{"formula": "LaLiP", "sg": "P6_3/mmc, hexagonal", "case": "(0001) surface plane", "xc": "RPBE", "adsorption energy of N by RPBE [eV]": -2.85}
{"formula": "B2 GaNi", "sg": "Pm-3m, cubic", "case": "(111) surface plane, without spin polarization", "xc": "DFT (r2SCAN)", "work function [eV]": 4.64}
{"formula": "PdAc", "sg": "Cmcm, orthorhombic", "xc": "r2SCAN+rVV10", "density [g/cm³]": 9.97, "energy above competing phases [meV/atom]": -48, "cohesive energy [eV/atom]": 4.96, "states at Fermi level [per eV per atom]": 0.62}
{"formula": "SiH2(N1CCCCC1)2 (temp. 100°C)", "xc": "PBE-D3", "saddle energy on oxide [eV]": 0.02, "reaction energy on oxide [eV]": -0.57, "log10 of the selectivity for oxide": 7.05, "log10 of the slower surface's coated share": -6.57}
{"formula": "Pb2Zr3H4", "sg": "I4/mmm, tetragonal", "xc": "DFT (r2SCAN)", "formation energy [eV/atom]": -0.41}
{"formula": "Ba2Ge", "sg": "Pnma, orthorhombic", "xc": "DFT (r2SCAN)", "theoretical least direct gap [eV]": 0.19}
{"formula": "Si: the Si(001) surface with 1 C, 2 O and 3 H added, structure ef4863", "xc": "PBEsol", "energy from the start [eV]": -0.68}
{"formula": "PtLa2CaGe2", "sg": "Cmcm, orthorhombic", "xc": "DFT (r2SCAN)", "net magnetic moment [μB/atom]": 0.00}
{"formula": "TmNaS2", "sg": "R-3m, rhombohedral", "case": "face: (0 0 1)", "xc": "DFT (r2SCAN)", "share of the equilibrium shape on {001} [%]": 6}
{"formula": "La2PI2", "sg": "P-3m1, trigonal", "xc": "vdW-DF-cx", "volume [Å³/atom]": 34.4}
{"formula": "HgCuSBr", "sg": "Pbam, orthorhombic", "xc": "DFT (r2SCAN)", "net magnetic moment [μB/atom]": 0.00}
{"formula": "NbTi", "sg": "Pm-3m, cubic", "case": "(111) surface plane", "xc": "DFT (r2SCAN)", "surface energy [J/m2]": 2.19}
{"formula": "LaScAu", "sg": "Pnma", "xc": "DFT (r2SCAN)", "density [g/cm³]": 8.09, "energy above competing phases [meV/atom]": 24, "cohesive energy [eV/atom]": 4.44, "states at Fermi level [per eV per atom]": 1.16}
{"formula": "Ba3O5H4", "sg": "R-3m, rhombohedral", "xc": "hybrid DFT (HSE06)", "theoretical least direct gap [eV]": 4.80}
{"formula": "Gd2C3N6", "sg": "C2/m, monoclinic", "xc": "DFT (r2SCAN)", "density [g/cm³]": 4.96, "energy above competing phases [meV/atom]": -241, "cohesive energy [eV/atom]": 6.31}
{"formula": "ZrTe3", "sg": "P2_1/m, monoclinic", "xc": "rev-vdW-DF2", "volume [Å³/atom]": 29.1, "observed": "volume 28.95 Å³/atom (293 K, diffraction)"}
{"formula": "zinc-blende InN", "case": "(111) surface plane", "xc": "r2SCAN+rVV10", "surface energy [J/m2]": 2.36}
{"formula": "BPSe2S2", "sg": "P-4, tetragonal", "xc": "r2SCAN+rVV10", "shear modulus [GPa]": 28, "Young's modulus [GPa]": 69}
{"formula": "Ca2InN", "sg": "Cmcm", "case": "(001) surface", "xc": "r2SCAN+rVV10", "work function [eV]": 3.41}
{"formula": "BiPdY", "sg": "P4/nmm, tetragonal", "xc": "r2SCAN+rVV10", "volume [Å³/atom]": 23.8}
{"formula": "SnTiO4", "sg": "Cmmm, orthorhombic", "xc": "r2SCAN+rVV10", "density-of-states mass of the electrons [mₑ]": 0.76, "electron mass in the lightest direction [mₑ]": 0.68, "electron mass in the heaviest direction [mₑ]": 0.95, "electrons' distance to the next band at their edge [eV]": 1.17, "density-of-states mass of the holes [mₑ]": 1.66, "hole mass in the lightest direction [mₑ]": 1.54}
{"formula": "LiRbO", "sg": "P4/nmm, tetragonal", "xc": "r2SCAN+rVV10", "volume [Å³/atom]": 14.9, "observed": "LiRbO (Pnma): volume 17.11 Å³/atom (diffraction)"}
{"formula": "Zn–P complex in Ga30In6N36", "xc": "HSE06 multiphonon capture (equal parabolas, linear coupling) plus radiative capture", "log10 of the hole capture coefficient [cm³/s]": -9.98}
{"formula": "TlF", "sg": "P4/nmm, tetragonal", "xc": "hybrid DFT (HSE06)", "theoretical least direct gap [eV]": 3.85}